Computed values

| formula | symmetry | case | method | remark | result | expt. |
|---|---|---|---|---|---|---|
| NbCo6Ge3Si3 | P6mm, no. 183 | - | r2SCAN | doubtful: it includes the strain energy of another functional's geometry | E_form -0.26 eV atom⁻¹ | - |
| CuPt-ordered Ga2AsSb | R3m | - | PBE | - | E_form -0.22 eV atom⁻¹ | - |
| Cd2Sn2S3Se | Cm, no. 8 | under 2 GPa pressure | WC | doubtful: so small a gap may close between the k-points | calculated band-gap energy 0.03 eV | - |
| orthorhombic perovskite potassium niobium oxide | - | Pm before optimization | WC | doubtful: it includes the strain energy of another functional's geometry | E_form -2.61 eV atom⁻¹ | formation enthalpy = -2.769 eV/atom (orthorhombic perovskite, powder, 298 K, oxide melt solution calorimetry with thermochemical cycle) |
| hexagonal diamond elemental tin | - | - | PET-OMAD-S (machine-learned potential) | - | lowest optical-branch frequency at the BZ center (negative for an imaginary mode) 26.79 cm⁻¹ | - |
| Al3As2Sb | I-4m2, no. 119 | ε_[001] = +1.5%, uniaxial | r²SCAN+D3(BJ) | - | hole effective mass mh* harmonically averaged over directions 0.239 mₑ | - |
| GeSi2N4 | Pm, no. 6 | - | PBE | - | volume 11.3 Å³/atom | - |
| Al3NPAs | P3m1 | +2.4% uniaxial strain along [0001], other dimensions held | r²SCAN+D4 | - | E_strain 7.271 meV/atom; longitudinal stress in uniaxial tension (+) or compression (−) 5.548 GPa | - |
| Cu2CdSnO4 | P-3m1 | +1.6% biaxial strain in the (11-20) plane, other dimensions held | MACE-MPA-0 (machine-learned potential) | - | E_strain 5.972 meV/atom; ⟨σ∥⟩ (tension positive) 3.799 GPa | - |
| Ga4Se3S | P3m1, no. 156 | - | PET-OMAD-S+D3(BJ) (machine-learned potential) | - | volume 22.2 Å³/atom | - |
| MgZnO2 | P3m1, no. 156 | ε_[0001] = +3%, uniaxial | PET-MAD-S 1.6 (machine-learned potential) | - | E_strain 4.163 meV/atom; longitudinal stress in uniaxial tension (+) or compression (−) 3.961 GPa | - |
| V2CuAl | P3m1, no. 156 | - | r2SCAN | - | electronic density of states near the Fermi level (within about 0.2 eV) 0.929 states/eV per atom; average electron speed at the Fermi level 2.507 10⁵ m/s | - |
| Hg2ZnSSe2 | Cm, no. 8 | - | MACE-MPA-0 (machine-learned potential) | - | bulk modulus K 47 GPa | - |
| GaTe (gallium(II) telluride) | - | nanosheet | PBE+D3(BJ) | without LO-TO splitting | highest optical phonon frequency at Γ 282 cm⁻¹ | - |
| Pt5PdGe2Si | Amm2, no. 38 | +2.4% biaxial strain parallel to (001), zero out-of-plane strain | PBEsol | - | electronic density of states near the Fermi level (within about 0.2 eV) 0.226 states/eV per atom; E_strain 21.43 meV/atom; ⟨σ∥⟩ (tension positive) 9.113 GPa | - |
| Ag3Cu3Sn2 | Pm, no. 6 | - | RPBE | - | electronic density of states near the Fermi level (within about 0.2 eV) 0.295 states/eV per atom | - |